DFT results

crystal, symmetry, system, method, volume per atom [Å3/atom], measured
tetragonal Al₅NiRhRu₃, "P4mm, #99", -, SevenNet-l3i5 (machine-learned potential), 13, -
palmierite-type V₂Sr₃O₈, -, -1% biaxial strain parallel to (10-10), DFT-HSE06, 14, unstrained V2Sr3O8 (R-3m): volume 14.10 Å³/atom (diffraction)
rhombohedral Sb₄Te₃, "R-3m, #166", -1.5% uniaxial deformation along [11-20], MACE-MPA-0 (machine-learned potential), 33, -
rhombohedral Cu₈Ag, "R-3, #148", -, MACE-MPA-0 (machine-learned potential), 13, -
orthorhombic Cu₄Pd₃Mn, "Immm, #71", -, MACE-MPA-0 (machine-learned potential), 14, -
tetragonal Sn₂CsBr₅, "I4/mcm, #140", +3% uniaxial deformation along [110], DFT-r2SCAN, 36, unstrained Sn2CsBr5 (I4/mcm): volume 34.36 Å³/atom (diffraction)
rhombohedral Si₃Te₄, "R-3m, #166", -, rev-vdW-DF2, 26, -
LuAlTa2N4O2, Fmm2, -, DFT-r2SCAN, 12, -
tetragonal BiIn₄S₃, "I4/mmm, #139", at 6 GPa, PET-OMAD-S (machine-learned potential), 22, -
orthorhombic Mg₃Cd₂S₃Se₂, "Imm2, #44", +1.6% biaxial strain parallel to (010), DFT-PBEsol, 25, -
Ta6HfRu, Cmmm, -, MACE-MPA-0 (machine-learned potential), 18, -
monoclinic Ga₄S₄SeTe, "C2/m, #12", at 3 GPa, DFT-PBEsol, 18, -
monoclinic AlSnGaNi₂, "Cm, #8", -, DFT-r2SCAN, 15, -
rhombohedral Al₂Ta₃S₆, "R32, #155", -, PET-MAD-S 1.6 (machine-learned potential), 18, -
rhombohedral Cd₃HgTeSe₃, "R3m, #160", -, PBE0-1/3, 30, -
monoclinic BiCsH, "C2/m, #12", -, DFT-HSE06, 38, -